Calculated properties

[DFT-PBEsol] HgZn4Te5 in I-4m2 (remark: doubtful): static k value = 13.8
[DFT-PBEsol] Be1 Hg1 Mg2 S3 Te3 Zn2 in No. 1 (remark: doubtful): static k value = 11.1
[DFT-r2SCAN] O6 Rb2 Sn1 Te1 in No. 146: static k value = 7.3
[DFT-PBEsol] potassium hexafluoroaurate in No. 148: static k value = 6.9
[DFT-r2SCAN] perovskite lanthanum scandate, (001)-plane biaxial strain: +1.6%, cell clamped out of plane: static k value = 33.9; vs experiment: unstrained LaScO3 (Pnma): static permittivity 30 (298 K)
[DFT-PBEsol] aluminum niobate in No. 119: static k value = 22.5; vs experiment: AlNbO4 (C2/m): static permittivity 12 (ceramic, at microwave frequency)
[DFT-r2SCAN] MgGaAsO in Pca21: static k value = 12.2
[DFT-r2SCAN] cubic double perovskite strontium aluminum niobate, (110) plane strained biaxially by -0.5%: static k value = 24.8; vs experiment: unstrained Sr2AlNbO6 (Fm-3m): static permittivity 18.7 (polycrystal, 90 K, capacitance bridge)
[DFT-PBEsol] K1 Na2 O1 P1 S3 in No. 8, under 1 GPa pressure: static k value = 7.5
[DFT-PBEsol] ordered Hf0.5Zr0.5O2 in No. 31, uniaxial [100] strain of +1.5%: static k value = 27.3; vs experiment: Hf0.5Zr0.5O2 (alloy, mixed orthorhombic/tetragonal): static permittivity 61 (298 K, 10 nm ALD film, oxygen-deficient (0.1 s ozone dose), 1 kHz, zero bias, small-signal capacitance)
[DFT-r2SCAN] ordered Cd0.5Zn0.5Te in No. 26: static k value = 10.4
[GAM] barium peroxide in No. 63, uniaxial [010] strain of -2.4%: static k value = 8.7; vs experiment: unstrained BaO2 (C11, I4/mmm): static permittivity 10.7 (at 2 MHz)
[DFT-r2SCAN] Be1 S5 Zn4 in No. 119, (001) plane strained biaxially by +2.4%: static k value = 8.7
[DFT-PBEsol] monoclinic yttrium oxide in No. 12, under +2.25% shear between [100] and [010]: static k value = 21.9; vs experiment: Y2O3 (Ia-3): static permittivity 15 (gate dielectric)
[DFT-r2SCAN] silver tetracyanoborate in No. 215, uniaxial [001] strain of -1%: static k value = 3.1
[DFT-r2SCAN] B2 O6 Pt1 Sr1 in No. 148, (11-20) plane strained biaxially by +1%: static k value = 8.4
[DFT-PBEsol] Al1 K1 S2 in No. 40: static k value = 9.8
[DFT-PBEsol] bismuth niobate in No. 13: static k value = 51.4; vs experiment: BiNbO4 (Pnna): static permittivity 41 (ceramic, sintered at 920 C with ZnO-B2O3 aid, microwave frequency)
[DFT-r2SCAN] Ga1 In1 Li2 S3 Se1 in No. 1: static k value = 7.7
[DFT-PBEsol] ordered AlP0.75As0.25 in No. 115: static k value = 10.8
[DFT-PBEsol] Mg8 S1 Se1 Te6 in No. 6: static k value = 8.0
[DFT-PBEsol] scandium(III) sulfide in No. 148, under 1 GPa pressure: static k value = 20.6
[DFT-r2SCAN] Cd1 Mg2 O8 Pt2 Zn1 in No. 44, uniaxial [010] strain of +0.5%: static k value = 9.8
[DFT-r2SCAN] Cu1 Li1 Na1 P1 S4 in No. 82, (001) plane strained biaxially by +0.8%: static k value = 8.6
[DFT-PBEsol] BeZn4SeTe4 in Imm2, +1.5% biaxial strain in the (001) plane, other dimensions held: static k value = 11.5
[DFT-PBEsol] Au1 Cs2 F6 Li1 in No. 139: static k value = 12.1
[PBEsol+D3(BJ)] RbBrF2 in R-3m, -2.25% biaxial strain in the (0001) plane: static k value = 4.8
[N12] Cu2ZnTiS4 in I-42m (remark: doubtful): static k value = 13.3
[DFT-r2SCAN] F6 Tl2 Zr1 in No. 164: static k value = 27.7
[r²SCAN+D3(BJ)] Cl5 Cs2 Ge1 I1 in No. 107: static k value = 6.1
[DFT-r2SCAN] Bi2GeO5 in Cmc21, +1.5% biaxial strain in the (100) plane, other dimensions held: static k value = 32.3
[DFT-PBEsol] Al1 Ga3 O8 Zn2 in No. 166, (0001) plane strained biaxially by -3%: static k value = 9.9